DFT results

LaS₃Zr [Pnma, No. 62]
functional: HSE06 hybrid DFT
computed energy band gap: 0.00 eV

BiPd₅Se₂ [I4/mmm, No. 139]
functional: r2SCAN+rVV10
computed energy band gap: 0.00 eV

Rb3AlAs2 [Ibam]
functional: HSE06 hybrid DFT
computed energy band gap: 1.03 eV

CoCr₄O₈Zn [F-43m, No. 216]
functional: HSE06 hybrid DFT
computed energy band gap: 4.26 eV

Ge₂RhY₃ [Pnma, No. 62]
functional: HSE06 hybrid DFT
computed energy band gap: 0.00 eV

Bi₂Cs₂LiLu [Ibam, No. 72]
functional: HSE06 hybrid DFT
computed energy band gap: 1.42 eV

CrMn3N [Pmn21]
functional: r2SCAN meta-GGA
computed energy band gap: 0.00 eV

C₁₈H₄Cl₄N₄S₄ [P-1, No. 2]
functional: HSE06 hybrid DFT
computed energy band gap: 1.83 eV

AcN2 [C2/c]
functional: HSE06 hybrid DFT
computed energy band gap: 0.00 eV

HoLaS₃ [P2₁/m, No. 11]
functional: HSE06 hybrid DFT
remark: 4f levels left out
computed energy band gap: 1.49 eV

C₇H₄AgNO₅ [P2₁/c, No. 14]
functional: HSE06 hybrid DFT
computed energy band gap: 2.87 eV

Tl2PbTcBr8 [P2/m]
functional: HSE06 hybrid DFT
computed energy band gap: 1.75 eV

MgSc4S5 [I4/m]
functional: r2SCAN meta-GGA
computed energy band gap: 0.00 eV

Pt₂S₇Y₂ [Fd-3m, No. 227]
functional: HSE06 hybrid DFT
computed energy band gap: 1.05 eV

Pb2US4Br [C2/m]
functional: HSE06 hybrid DFT
computed energy band gap: 1.76 eV

LiAc3Fe2O9 [P-3m1]
functional: HSE06 hybrid DFT
computed energy band gap: 0.00 eV

Zr5Mn [P4/mmm]
functional: r2SCAN meta-GGA
computed energy band gap: 0.00 eV

BaMnO₆Tc [P312, No. 149]
functional: HSE06 hybrid DFT
computed energy band gap: 1.98 eV

Ga₂MgRh₂ [P4/mbm, No. 127]
functional: r2SCAN meta-GGA
computed energy band gap: 0.00 eV

GaGeSe₃ [P-31m, No. 162]
functional: HSE06 hybrid DFT
computed energy band gap: 1.30 eV

Nd2MoTe3O12 [Pnma]
functional: HSE06 hybrid DFT
remark: 4f levels left out
computed energy band gap: 4.18 eV

Ge₂LiMoO₆ [C2/c, No. 15]
functional: HSE06 hybrid DFT
computed energy band gap: 2.81 eV

AlBi₂CsRb₂ [Ibam, No. 72]
functional: HSE06 hybrid DFT
computed energy band gap: 0.58 eV

Br₈CsHgIn₂ [R-3, No. 148]
functional: r2SCAN+rVV10
computed energy band gap: 0.41 eV

AsBrCa₄S₂ [I4/mmm, No. 139]
functional: HSE06 hybrid DFT
computed energy band gap: 2.15 eV

AlCoHfPd [F-43m, No. 216]
functional: r2SCAN meta-GGA
computed energy band gap: 0.00 eV

Br₆Cu₂Mo [C2/m, No. 12]
functional: r2SCAN+U+rVV10
computed energy band gap: 0.00 eV

B₂EuLa₂N₄ [Immm, No. 71]
functional: HSE06 hybrid DFT
computed energy band gap: 0.00 eV

HO₅RbSi₂ [Pna2₁, No. 33]
functional: r2SCAN meta-GGA
computed energy band gap: 5.60 eV

CsK₂MnO₈P₂ [C2/m, No. 12]
functional: HSE06 hybrid DFT
computed energy band gap: 3.47 eV

CdSe₄Zn₃ [P-43m, No. 215]
functional: HSE06 hybrid DFT
computed energy band gap: 2.10 eV
observed: CdSe4Zn3 (alloy, F-43m): band gap 2.46 eV (film, 15 K, photoluminescence)

barium manganese arsenide [I4/mmm, No. 139]
functional: HSE06 hybrid DFT
computed energy band gap: 1.05 eV
observed: band gap 0.86 eV (single crystal, infrared transmission)